First-principles data

Crystal & Space group & Case & measured & Method & Remark & Result \\
\hline
WMoS2Se2 & Pm & - & - & rVV10 & - & formation energy from the elements -0.7 eV per atom \\
CdMgZn₂S₃Se & Cm & - & - & r2SCAN+rVV10 & - & formation energy from the elements -1.1 eV per atom \\
Ta₂Co & I4/mcm & - & volume 15.49 Å³/atom (diffraction) & PBE & - & volume per atom 16 Å^3/atom \\
vacancy-ordered double perovskite Rb₂SnCl₆ & Fm-3m & - & - & PBEsol & - & longitudinal wave velocity of the polycrystalline aggregate 2.599 km s⁻¹; transverse elastic wave velocity in the polycrystal 1.458 km s⁻¹; Debye temperature (elastic) 157.8 K \\
Ti₂CN (11-20) & P-3m1 & 9.0-Å-thick slab & - & PBE & - & average nearest-neighbor distance 2.054 angstrom; vertical distance between the film's topmost and bottommost nuclei 7.380 angstrom; separation of the closest pair of atoms 1.938 angstrom \\
ThSbTe & P4/nmm & (100) surface, 8.8 Å film & - & r2SCAN & - & γ_surf 0.7 J/m^2 \\
SnS2 & Fd-3m & (001) surface, 7.9 Å film & - & PBE & - & average nearest-neighbor distance 2.539 angstrom; vertical distance between the film's topmost and bottommost nuclei 5.752 angstrom; separation of the closest pair of atoms 2.489 angstrom \\
In₃GaP₂Sb₂ & Fmm2 & - & - & PBEsol & doubtful & Debye temperature (elastic) 245.9 K \\
TaCu & R-3m & - & - & LDA & - & N(E) within ~0.2 eV of EF 0.785 states/eV per atom; mean Fermi velocity ⟨vF⟩ 5.167 10⁵ m/s \\
CaBe₂Ge₂ (100) & P4/nmm & 7.9-Å-thick slab & - & LDA & - & average nearest-neighbor distance 2.407 angstrom; vertical distance between the film's topmost and bottommost nuclei 6.151 angstrom; separation of the closest pair of atoms 2.231 angstrom \\
HfZrO₄ & Pc & - & - & HSE06@PBE & - & calculated Eg^dir 6.192 eV \\
Sc₃InN₄ & R-3m & neutral Vac_N center (next to 3 In and 3 Sc), 32-atom cell, chemical potentials of the pure elements & - & PBEsol & - & E_form 2.0 eV \\
stannite-type CuZn₂InSe₄ & - & neutral Vac_Zn center, 32-atom cell, chemical potentials of the pure elements & - & PBEsol & - & E_form 2.2 eV \\
MgCdZnO3 & Cm & Ni substituting for Zn, 1 in 6 & - & HSE06 & - & total magnetic moment per cell 2 Bohr magnetons; maximum atom-resolved spin moment 1.643 Bohr magnetons \\
ZrPtSe3Te & Cm & - & - & rev-vdW-DF2 & - & calculated E_gap 0.0 eV \\
Ti2GaAl & Cmmm & neutral Ga vacancy, under +0.75% of biaxial strain in the (100) plane ({100} on the underlying tetragonal axes), 32-atom cell & - & PBE & - & N(E) within ~0.4 eV of EF 0.862 states/eV per atom \\
WMo₂ (010) & Cmmm & 6.7-Å-thick slab & - & PBEsol & - & γ_surf 3.4 J/m^2 \\
B20 RuSi & - & - & RuSi (phase not stated): formation enthalpy -84.098 kJ/mol, or -0.43581 eV/atom & PBE & - & formation energy from the elements -0.6 eV per atom \\
ZnSnP₂ & P-4m2 & neutral Vac_Sn center, calculated in a cell of 32 atoms & - & PBE & - & average outward displacement of the defect's nearest neighbors -0.063 angstrom; maximum atomic displacement in the host lattice 0.064 angstrom \\
beta-GaS & P6₃/mmc & ultrathin sheet, 2 ML & - & HSE06@PBE & - & EA 3.6 eV \\
HfZr₂W₃N₆ & P3 & - & - & MACE-MPA-0 (machine-learned potential) & - & incompressibility 245 GPa \\
Ta₃NbC₂N₂ & I4/mmm & - & - & PBEsol & - & formation energy from the elements -0.9 eV per atom \\
β-Ge₃N₄ & P6₃/m & neutral Vac_N center (site 1 of 2), calculated in a cell of 28 atoms & - & PBE & doubtful & total magnetic moment per cell 0.407 Bohr magnetons; maximum atom-resolved spin moment 0.096 Bohr magnetons \\
Nb₂N₃ (10-10) & P-3m1 & 7.8-Å-thick slab & - & LDA & doubtful: it includes the strain energy of another functional's geometry & γ_surf 2.6 J/m^2 \\
Ca₄SiBr₄ & P-43m & - & - & LDA & - & volume per atom 33 Å^3/atom \\
zinc-blende GaP & F-43m & neutral Gaᵢ center, supercell of 32 atoms, under phosphorus-rich conditions & - & LDA & - & E_form 4.4 eV \\
CsTaTe3 & P63/mmc & Ba substituting for Cs, 1 in 6 & - & r2SCAN & doubtful: the cells may differ in a second way, such as a distortion that only some of them made, so their differences needn't come from the stated change & N(E) within ~0.4 eV of EF 0.299 states/eV per atom \\
Ge₄S₇Se & P3m1 & - & - & PBE+D3(BJ) & - & volume per atom 20 Å^3/atom \\
TaNbN & Cm & Sn_Nb center (site 2 of 2), with 11.1% tin & - & PBE & - & N(E) within ~0.4 eV of EF 0.384 states/eV per atom \\
MoGeSi & I4mm & - & - & PBE & - & N(E) within ~0.4 eV of EF 0.193 states/eV per atom \\
HfWN₂ & P-6m2 & Cl_N center, substituted fraction x = 1/18 & - & r2SCAN & - & N(E) within ~0.4 eV of EF 0.239 states/eV per atom \\
Sn₂GeSiO₈ & Imm2 & - & - & r2SCAN & - & incompressibility 225 GPa \\